Simulation summary

In the lab, GaSe (P63mc) shows a band gap of 3.5 eV (film, 1 layer, 77 K, scanning tunnelling spectroscopy). Calculations on δ-GaSe (P63mc) with r²SCAN+D3(BJ) yield a theoretical direct gap E_g,dir of 1.423 eV.
Calculations on substitutional Ce on the Y site in Al1 In2 O6 Y1 (No. 146) (14.3% Ce doping) with DFT-PBEsol (remark: doubtful: the moment doesn't fit the electron count, so bands are partly filled on this k-mesh) yield a total spin moment per cell of 0.750 Bohr magnetons and a highest spin moment of any atom of 0.683 Bohr magnetons.
Calculations on substitutional Al on the Si site in C2 Nb1 Si1 (No. 160) (1 out of 7) with DFT-PBEsol yield a lattice constant a of 3.211 Å, a unit cell dimension c of 16.47 Å, a mean distance between the dopant and its 4 nearest neighbours of 2.051 Å and a volume change per atom of 1.026 %.
With WC, we obtain for ordered Ta0.5Nb0.5N (No. 44) (remark: doubtful: it includes the strain energy of another functional's geometry) a heat of formation of -1.56 eV per atom.
With PET-MAD-S 1.6 (machine-learned potential), we obtain for the C2 Ta1 V1 (11-20) surface (No. 166) (thickness t = 4.6 Å) a γ_surf of 3.77 J m⁻².
Calculations on the (11-20) surface of alpha-LiGaO2 (R-3m) (8.7 Å film) with DFT-PBEsol yield an electron affinity χ of 3.37 eV.
Experimentally, undoped NaNbO3 (Pbcm) has a band gap of 3.28 eV (approximate). With r²SCAN+D3(BJ)-ATM, we obtain for substitutional N on the O site in N-phase NaNbO3 (1 out of 18) a theoretical maximum gap around the Fermi energy of 1.254 eV and a theoretical HOMO-LUMO gap of 0.113 eV.
With SevenNet-0+D3(BJ) (machine-learned potential), we obtain for Ce1 Na2 Se4 Y1 (No. 12) an average volume per atom of 25.6 Å³/atom.
With DFT-PBE, we obtain for a neutral Se vacancy (next to 1 Mg and 3 Zn) in MgZnSSe (P3m1) (48-atom cell) a mean outward relaxation of the nearest neighbours around the defect of -0.172 Å and a maximum change in position of a host atom of 0.844 Å.
With DFT-PBE, we obtain for the (100) surface of In4AlSb5 (Imm2) (4.6 Å film) (remark: doubtful: it includes the strain energy of another functional's geometry) a γ_surf of 0.35 J m⁻².
Calculations on Mo2 O9 W1 (No. 65) with DFT-PBE (remark: doubtful: the cell and its end members may not have kept one structure) yield a WO3–MoO3 mixing energy (P6/mmm endmembers as reference) of 0.960 meV atom⁻¹.
Calculations on substitutional I on the Te site (site 4 of 5) in As3 Sb1 Se1 Te5 (No. 1) (1 out of 15) with DFT-r2SCAN yield a theoretical maximum gap around the Fermi energy of 0.219 eV and a theoretical HOMO-LUMO gap of 0.000 eV.
With PBEsol+D3(BJ), we obtain for substitutional Sr on the La site in Al1 La1 Te3 (No. 119) (1 out of 5) (remark: doubtful: it includes the strain energy of another functional's geometry) a ΔE_sub of 0.28 eV.
Calculations on the Al12 W1 (001) surface (No. 204) (thickness t = 3.8 Å) with DFT-PBE (remark: doubtful) yield an electronic density of states near the Fermi level (within about 0.2 eV) of 0.653 states/eV per atom.
With SCAN, we obtain for ordered ScAuSn0.75Ge0.25 (No. 215) a heat of formation of -1.03 eV per atom.
Calculations on substitutional Pb on the W site in ordered TaW0.5Mo0.5N2 (No. 187) (1 out of 4) with DFT-PBEsol yield an electronic density of states near the Fermi level (within about 0.4 eV) of 0.396 states/eV per atom.